crystal & symmetry & case & functional & result & lab value \\
\hline
rock-salt NaF & Fm-3m & at 3 GPa & PBEsol & lattice parameter a 4.552 Å; density ρ 2.956 g/cc; average nearest-neighbor distance ⟨d$_{NN}$⟩ 2.276 Å; minimum distance from Na to its nearest neighbors 2.276 Å; longest Na bond length in the first coordination shell 2.276 Å; dilatation ΔV/V -5.102 % & NaF (Fm-3m) at ambient pressure: a = 4.634 Å (powder, X-ray diffraction); NaF (villiaumite, cubic, Fm-3m) at ambient pressure: density 2.79 g/cm³ \\
tetragonal NiSi$_{3}$P$_{4}$ & I$\bar{4}$2m & +2% biaxial strain parallel to (001) & PBEsol & lattice parameter a 5.266 Å; cell length c 10.15 Å; density ρ 3.148 g/cc; average nearest-neighbor distance ⟨d$_{NN}$⟩ 2.205 Å; minimum distance from P to its nearest neighbors 2.156 Å; longest P bond length in the first coordination shell 2.296 Å & unstrained NiSi3P4 (I-42m): a = 5.16, c = 10.35 Å \\
trigonal silver aluminum sulfide (AgAlS$_{2}$) & P3m1 & - & PBEsol & lattice parameter a 3.496 Å; cell length c 6.757 Å; density ρ 4.621 g/cc; average nearest-neighbor distance ⟨d$_{NN}$⟩ 2.398 Å; minimum distance from Ag to its nearest neighbors 2.392 Å; longest Ag bond length in the first coordination shell 2.649 Å & a = 3.5, c = 6.84 Å (diffraction); AgAlS2 (chalcopyrite, I-42d): density 3.94 g/cm³ \\
delafossite copper indium oxide & - & P = 1.5 GPa & PBEsol & lattice parameter a 3.280 Å; cell length c 17.26 Å; density ρ 6.519 g/cc; average nearest-neighbor distance ⟨d$_{NN}$⟩ 1.906 Å; minimum distance from In to its nearest neighbors 2.169 Å; longest In bond length in the first coordination shell 2.169 Å & CuInO2 (delafossite, R-3m) at ambient pressure: a = 3.292, c = 17.388 Å \\
gallium antimonide (GaSb) & - & P = 4 GPa & PBEsol & lattice parameter a 5.979 Å; density ρ 5.950 g/cc; average nearest-neighbor distance ⟨d$_{NN}$⟩ 2.589 Å; minimum distance from Sb to its nearest neighbors 2.589 Å; longest Sb bond length in the first coordination shell 2.589 Å; dilatation ΔV/V -6.375 % & GaSb (cubic, F-43m) at ambient pressure: a = 6.094 Å (298 K), density 5.61 g/cm³ \\
2H-SiC & P63mc & +0.8% biaxial strain in the (0001) plane & PBEsol & lattice parameter a 3.102 Å; cell length c 5.042 Å; density ρ 3.169 g/cc; average nearest-neighbor distance ⟨d$_{NN}$⟩ 1.896 Å; minimum distance from C to its nearest neighbors 1.896 Å; longest C bond length in the first coordination shell 1.900 Å & unstrained SiC (2H wurtzite, P63mc): density 3.2 g/cm³ (single crystal, X-ray density, X-ray diffraction); unstrained SiC (α, wurtzite, P63mc): a = 3.081, c = 5.039 Å \\
L1₁-ordered PtCu & - & - & PBEsol & lattice parameter a 2.696 Å; cell length c 12.77 Å; density ρ 16.03 g/cc; average nearest-neighbor distance ⟨d$_{NN}$⟩ 2.637 Å & a = 2.7, c = 12.9 Å (L1_1 (rhombohedral, ordered)); PtCu (hongshiite, R-3m): density 15.75 g/cm³ \\
copper (Cu) & - & - & PBEsol & lattice parameter a 3.564 Å; density ρ 9.322 g/cc; average nearest-neighbor distance ⟨d$_{NN}$⟩ 2.520 Å; minimum distance from Cu to its nearest neighbors 2.520 Å; longest Cu bond length in the first coordination shell 2.520 Å & a = 3.61 Å (fcc, 298 K), density 8.9 g/cm³ (fcc, 298 K) \\
Pt2Al3 & P-3m1 & -1.5% biaxial strain in the (0001) plane & PBEsol & lattice parameter a 4.144 Å; cell length c 5.242 Å; density ρ 10.03 g/cc; average nearest-neighbor distance ⟨d$_{NN}$⟩ 2.515 Å; minimum distance from Al to its nearest neighbors 2.507 Å; longest Al bond length in the first coordination shell 3.031 Å & unstrained Pt2Al3 (hexagonal, P-3m1): a = 4.209 Å; unstrained Pt2Al3 (phase not stated): density 9.862 g/cm³ (phase stable below 1794 K, X-ray) \\
PtCu3 & Pm-3m & at 3 GPa & PBEsol & lattice parameter a 3.652 Å; density ρ 13.15 g/cc; average nearest-neighbor distance ⟨d$_{NN}$⟩ 2.582 Å; minimum distance from Pt to its nearest neighbors 2.582 Å; longest Pt bond length in the first coordination shell 2.582 Å; dilatation ΔV/V -1.440 % & PtCu3 (ordered Cu3Au type, Pm-3m) at ambient pressure: a = 3.682 Å \\
orthorhombic Ag$_{3}$Sb & Pmm2 & - & PBEsol & lattice parameter a 3.152 Å; length of lattice vector b 4.682 Å; cell length c 5.103 Å; density ρ 9.820 g/cc; average nearest-neighbor distance ⟨d$_{NN}$⟩ 2.899 Å & a = 2.979, b = 4.813, c = 5.215 Å (diffraction, on the paper's own axes), density 9.74 g/cm³ (dyscrasite) \\
trigonal Nb$_{4}$Al$_{2}$CN & P$\bar{3}$m1 & - & PBEsol & lattice parameter a 3.053 Å; cell length c 13.94 Å; density ρ 6.663 g/cc; average nearest-neighbor distance ⟨d$_{NN}$⟩ 2.333 Å & - \\
cuprite (cuprous oxide) & - & P = 20 GPa & PBEsol & lattice parameter a 4.070 Å; density ρ 7.047 g/cc; average nearest-neighbor distance ⟨d$_{NN}$⟩ 1.762 Å; minimum distance from O to its nearest neighbors 1.762 Å; longest O bond length in the first coordination shell 1.762 Å; dilatation ΔV/V -11.02 % & Cu2O (Pn-3m) at ambient pressure: a = 4.27 Å; Cu2O (cuprite, Pn-3m) at ambient pressure: density 6.14 g/cm³ (from specific gravity) \\
RuB2-type osmium diboride & - & - & r2SCAN & lattice parameter a 2.877 Å; length of lattice vector b 4.685 Å; cell length c 4.073 Å; density ρ 12.81 g/cc; average nearest-neighbor distance ⟨d$_{NN}$⟩ 1.937 Å & a = 4.684, b = 2.871, c = 4.075 Å (on the paper's own axes), density 12.83 g/cm³ (orthorhombic, theoretical density from lattice) \\
rhombohedral ordered Ge$_{0.5}$Si$_{0.5}$C & R3m & +0.8% biaxial strain parallel to (0001) & PBEsol & lattice parameter a 3.173 Å; cell length c 16.13 Å; density ρ 4.417 g/cc; average nearest-neighbor distance ⟨d$_{NN}$⟩ 1.772 Å; minimum distance from Ge to its nearest neighbors 1.978 Å; longest Ge bond length in the first coordination shell 1.978 Å & - \\
hexagonal close-packed zirconium & - & +2% biaxial strain parallel to (0001) & PBEsol & lattice parameter a 3.245 Å; cell length c 5.038 Å; density ρ 6.594 g/cc; average nearest-neighbor distance ⟨d$_{NN}$⟩ 3.139 Å; minimum distance from Zr to its nearest neighbors 3.139 Å; longest Zr bond length in the first coordination shell 3.245 Å & unstrained Zr (hexagonal, P63/mmc): density 6.49 g/cm³; unstrained Zr (α, hcp, P63/mmc): a = 3.231, c = 5.148 Å (298 K) \\
antifluorite potassium telluride & - & - & PBEsol & lattice parameter a 8.068 Å; density ρ 2.603 g/cc; average nearest-neighbor distance ⟨d$_{NN}$⟩ 3.494 Å & a = 8.15 Å (fluorite, X-ray diffraction), density 2.52 g/cm³ (fluorite, pycnometric) \\
double perovskite barium zinc tungstate & - & P = 8 GPa & PBEsol & lattice parameter a 7.957 Å; density ρ 8.171 g/cc; average nearest-neighbor distance ⟨d$_{NN}$⟩ 2.110 Å; minimum distance from W to its nearest neighbors 1.915 Å; longest W bond length in the first coordination shell 1.915 Å; dilatation ΔV/V -4.812 % & Ba2ZnWO6 (Fm-3m) at ambient pressure: a = 8.118 Å (diffraction) \\
rock-salt SrS & Fm-3m & - & PBEsol & lattice parameter a 5.968 Å; density ρ 3.740 g/cc; average nearest-neighbor distance ⟨d$_{NN}$⟩ 2.984 Å & a = 6.02 Å, density 3.643 g/cm³ \\
MgZnO2 & P-4m2 & - & PBEsol & lattice parameter a 3.248 Å; cell length c 4.481 Å; density ρ 4.274 g/cc; average nearest-neighbor distance ⟨d$_{NN}$⟩ 1.970 Å; minimum distance from Zn to its nearest neighbors 1.979 Å; longest Zn bond length in the first coordination shell 1.979 Å & - \\
NaTaN2 & R-3m & - & r2SCAN & lattice parameter a 3.124 Å; cell length c 16.88 Å; density ρ 8.098 g/cc; average nearest-neighbor distance ⟨d$_{NN}$⟩ 2.204 Å; minimum distance from N to its nearest neighbors 2.108 Å; longest N bond length in the first coordination shell 2.108 Å & a = 3.139, c = 16.925 Å \\
beta-cristobalite SiO2 & I-42d & - & r2SCAN & lattice parameter a 4.962 Å; cell length c 7.325 Å; density ρ 2.212 g/cc; average nearest-neighbor distance ⟨d$_{NN}$⟩ 1.613 Å & a = 5.07, c = 7.17 Å (β-cristobalite); SiO2 (amorphous, fused quartz fiber): density 2.2 g/cm³ \\
collapsed tetragonal CaFe2As2 & I4/mmm & - & PBEsol & lattice parameter a 3.936 Å; cell length c 10.20 Å; density ρ 6.340 g/cc; average nearest-neighbor distance ⟨d$_{NN}$⟩ 2.448 Å & a = 3.879, c = 11.74 Å (tetragonal ThCr2Si2-type, single crystal, 300 K, single-crystal neutron diffraction) \\
hafnon (hafnium silicate) & - & - & r2SCAN & lattice parameter a 6.556 Å; cell length c 5.966 Å; density ρ 7.009 g/cc; average nearest-neighbor distance ⟨d$_{NN}$⟩ 1.704 Å & a = 6.572, c = 5.963 Å (zircon), density 7 g/cm³ (hafnon, zircon type) \\